Computed values

[GGA-PBE] Na2LiSn (P63/mmc, #194), (10-10) surface plane, slab thickness = 4.3 Å: average distance from each atom to its closest neighbor = 2.897 Å, slab thickness between the outermost nuclei = 3.389 Å, minimum nearest-neighbour distance = 2.674 Å
[PET-OMAD-S (machine-learned potential)] GaAl4P5 (R3m, #160), (11-20) surface plane, slab thickness = 5.8 Å: surface energy per unit area = 1.04 J/m^2
[r2SCAN+D3(BJ)] La2Al2I (P63/mmc, #194), neutral La-site vacancy (V_La), relative to the pure elements, supercell of 30 atoms: ΔE_f = 2.97 eV
[GGA-PBEsol] VMnB2 (Amm2, #38): length of lattice vector a = 2.922 Å, unit-cell edge length b = 2.986 Å, c-axis lattice parameter = 7.729 Å, calculated density = 6.279 g/cm³, average distance from each atom to its closest neighbor = 1.975 Å, minimum nearest-neighbour distance = 1.772 Å
[DFT-LDA] hexagonal ReB2 (P63/mmc): N(E) within ~0.4 eV of E_F = 0.222 states/eV per atom
[PET-OMAD-S+D3(BJ) (machine-learned potential)] MgSnN2 (P3m1, #156): cell volume per atom = 13.7 Å3/atom
[GGA-PBEsol] MgSiO3 (C2/m, #12), (100) surface plane, slab thickness = 10.3 Å: surface energy per unit area = 1.12 J/m^2
[HSE06@PBE] SnGePI (Pmn21, #31), 2D sheet, 2-layer: electron affinity (EA) = 3.99 eV
[PBE+D3(BJ)] ε-InSe, 2D sheet, 2-layer: electron affinity (EA) = 4.61 eV; vs lab value: InSe (layered, R3m): electron affinity 4.45 eV (few layers)
[CHGNet 0.3.0 (machine-learned potential)] FeB-type TiSi: cell volume per atom = 14.8 Å3/atom
[GGA-PBEsol] CrB-type YGe: N(E) within ~0.2 eV of E_F = 0.513 states/eV per atom, Fermi-surface average of v_F = 4.501 10⁵ m/s
[r2SCAN+D3(BJ)-ATM] W2Ta3 (Fmmm, #69), neutral W-site vacancy (V_W), 35-atom supercell, Ta-rich conditions (remark: doubtful: it includes the strain energy of another functional's geometry): ΔE_f = 4.26 eV